Within r2SCAN+U, BaCoCr2O8 (#12) is found to have a density of 3.86 g cm⁻³.
Within r²SCAN, Fe2Ni3Rh (#65) is found to have an absorption cross section per particle volume (C_abs/V) for a small sphere immersed in water, 400 to 700 nm of 10 μm²/μm³ and an absorption cross section per particle volume (C_abs/V) for a small sphere immersed in water, 700 to 1350 nm of 3.9 μm²/μm³.
Within r²SCAN, Y5Ru4In (P4/mmm) is found to have an yttrium 4d occupation number per atom of 2.0, an occupied Y 4d band centre relative to EF of -1.81 eV, a ruthenium 4d occupation number per atom of 7.5, an occupied Ru 4d band centre relative to EF of -1.49 eV, an indium 5s occupation number per atom of 1.2 and an occupied In 5s band centre relative to EF of -5.56 eV.
K3YSc2Se6 (#12) was studied in r2SCAN+rVV10, where its hole effective mass along the a axis equals 0.46 m_e, its hole eff. mass (b direction) equals 0.46 m_e and its out-of-plane hole effective mass (⊥ ab) equals 3.4 m_e.
Cr2CoGe (F-43m) was studied in r²SCAN, where its elastic shear modulus equals 60.1 GPa, its Young's modulus E equals 156 GPa, its Poisson's ratio equals 0.30, its density equals 7.76 g cm⁻³, its bulk modulus equals 131 GPa and its universal anisotropy index A^U equals 2.5.
Within r²SCAN, PrDyCrN4 (P21/m) is found to have a Cr–N nearest-neighbor distance of 1.69 angstrom, a Dy–N nearest-neighbor distance of 2.34 angstrom and a Pr–N nearest-neighbor distance of 2.52 angstrom.
Ba2Ag2Zn15 (R-3m) was studied in r²SCAN, where its imaginary part of the interband dielectric function at 0.5 eV equals 116, its imaginary part of the interband dielectric function at 0.75 eV equals 78, its imaginary part of the interband dielectric function at 1 eV equals 54, its imaginary part of the interband dielectric function at 1.25 eV equals 43, its imaginary part of the interband dielectric function at 1.5 eV equals 33 and its imaginary part of the interband dielectric function at 2 eV equals 25.
Within r²SCAN, LaPdAlN (#129) is found to have an absorption cross section per particle volume (C_abs/V) for a small sphere immersed in water, 400 to 700 nm of 21 μm²/μm³ and an absorption cross section per particle volume (C_abs/V) for a small sphere immersed in water, 700 to 1350 nm of 15 μm²/μm³.
BaPdCu (P-6m2) was studied in r²SCAN, where its imaginary part of the interband dielectric function at 3 eV equals 9.6 and its imaginary part of the interband dielectric function at 5 eV equals 3.8.
Ho2CuGe6 (#38) was studied in r²SCAN, where its width of the photon-energy range with hyperbolic dispersion equals 0.00 eV and its mean ε2 over 800–2500 nm (interband only, no Drude term) equals 52.
Within r²SCAN, NaSr3IrO6 (R-3c) is found to have a magnitude of CQ(Sr) of 48.0 MHz, a highest pure quadrupole resonance frequency of strontium of 7.88 MHz, a principal component of the electric field gradient at the oxygen site of 9.14 ×10²¹ V/m², a quadrupole asymmetry parameter for oxygen of 0.43, a magnitude of CQ(O) of 5.66 MHz and a highest pure quadrupole resonance frequency of oxygen of 1.64 MHz.
Within r²SCAN, Ti2V (#11) is found to have a cell volume per atom of 16.4 Å³/atom.
Within r2SCAN+U, CuCoGaO4 (#74) is found to have a convex hull distance ΔE_hull of 61 meV/atom and a density of 5.93 g cm⁻³.
Within r²SCAN, Sr2Zn4In3Sn (#115) is found to have a Zn–In nearest-neighbor distance of 2.64 angstrom, a Zn–Sn nearest-neighbor distance of 2.80 angstrom and a Sr–Zn nearest-neighbor distance of 3.49 angstrom.
Y8As3TeSe4 (#166) was studied in r2SCAN+rVV10, where its density of states at the Fermi level with spin-orbit coupling equals 0.30 per eV per atom.
Within r²SCAN, Ag2ZrS3 (#12) is found to have a C11 of 105 GPa, a C12 of 45.9 GPa, a C13 of 35.4 GPa, a C22 of 89.3 GPa, a C23 of 28.1 GPa and a C33 of 50.0 GPa.
Y2CrPt3Ge4 (#115) was studied in r²SCAN, where its principal component of the electric field gradient at the yttrium site equals 3.84 ×10²¹ V/m², its quadrupole asymmetry parameter for yttrium equals 0.27, its principal component of the electric field gradient at the chromium site equals -1.83 ×10²¹ V/m², its quadrupole asymmetry parameter for chromium equals 0.00, its magnitude of CQ(Cr) equals 6.64 MHz and its highest pure quadrupole resonance frequency of chromium equals 3.32 MHz.
Within r²SCAN, LaMnCoGe2 (#119) is found to have a net magnetization of 0.00 μ_B/atom.
Within r2SCAN+rVV10 shifted to the HSE06 gap, Cs2Pt3NpS6 (#69) is found to have a calculated blueshift of the absorption onset from the bandgap of 0.10 eV, a direct optical absorption onset E_onset at 10 μm⁻¹ of 2.21 eV, a direct contribution to the absorption coefficient at 589 nm of 0.63 per μm and an ideal PCE at 0.5 μm absorber thickness (direct transitions only) of 19.7 %.
BaZnWF7 (#14) was studied in r2SCAN+U shifted to the HSE06 gap, where its direct optical absorption onset E_onset at 1 μm⁻¹ equals 5.02 eV, its calculated blueshift of the absorption onset from the bandgap equals 1.78 eV, its direct optical absorption onset E_onset at 10 μm⁻¹ equals 7.55 eV, its direct contribution to the absorption coefficient at 589 nm equals 0.00 per μm and its ideal PCE at 0.5 μm absorber thickness (direct transitions only) equals 0.1 %.
Within r2SCAN+rVV10, AgSbTe (#12) is found to have a C46 of 18.3 GPa.
Rb3SnBr6 (#148) was studied in r2SCAN+rVV10, where its principal component of the electric field gradient at the rubidium site equals -2.81 ×10²¹ V/m², its quadrupole asymmetry parameter for rubidium equals 0.54, its magnitude of CQ(Rb) equals 9.07 MHz and its highest pure quadrupole resonance frequency of rubidium equals 4.75 MHz.
half-Heusler TaFeSb (F-43m) was studied in HSE06, where its calculated smallest direct gap equals 2.42 eV, its bandgap calculated with spin–orbit coupling (SOC) equals 1.57 eV and its calculated min. direct gap (incl. SOC) equals 2.38 eV. As measured, it has a band gap of 0.53 eV (room-temperature FTIR reflectance).
Sc4IrBi (P21/m) was studied in r²SCAN, where its cell volume per atom equals 22.2 Å³/atom.
Sc4RhIr2 (#166) was studied in r²SCAN, where its width of the photon-energy range with hyperbolic dispersion equals 0.00 eV and its mean ε2 over 800–2500 nm (interband only, no Drude term) equals 30.
Within HSE06, MgFeGa4O8 (#8) is found to have a calculated smallest direct gap of 1.16 eV.
Within r²SCAN, Pd2ZrSn (#194) is found to have a mean ε2 over 800–2500 nm (interband only, no Drude term) of 22.
ScZr3Ti2 (#189) was studied in r²SCAN, where its net magnetization equals 0.00 μ_B/atom.
KAgSbSe3 (#11) was studied in r2SCAN+rVV10, where its bare Drude plasma energy equals 1.68 eV, its smallest principal value of unscreened ħω_p equals 0.95 eV, its lowest plasmon energy equals 14.26 eV, its opaque-surface solar absorptance α_sol equals 71 %, its T_vis of a 10 nm film equals 68 % and its width of the photon-energy range with hyperbolic dispersion equals 0.14 eV.
Within r²SCAN, YTa2Ga4 (#139) is found to have a mean Bader effective charge QB of Y of 1.61 e, a mean Bader effective charge QB of Ta of 0.54 e and a mean Bader effective charge QB of Ga of -0.67 e.
Sr2PtZn7 (P-4m2) was studied in r²SCAN, where its imaginary part of the interband dielectric function at 3 eV equals 6.2 and its imaginary part of the interband dielectric function at 5 eV equals 4.4.
Sr2Ir3AuGe4 (#115) was studied in r²SCAN, where its imaginary part of the interband dielectric function at 0.5 eV equals 83, its imaginary part of the interband dielectric function at 0.75 eV equals 62, its imaginary part of the interband dielectric function at 1 eV equals 42, its imaginary part of the interband dielectric function at 1.25 eV equals 31, its imaginary part of the interband dielectric function at 1.5 eV equals 21 and its imaginary part of the interband dielectric function at 2 eV equals 9.6.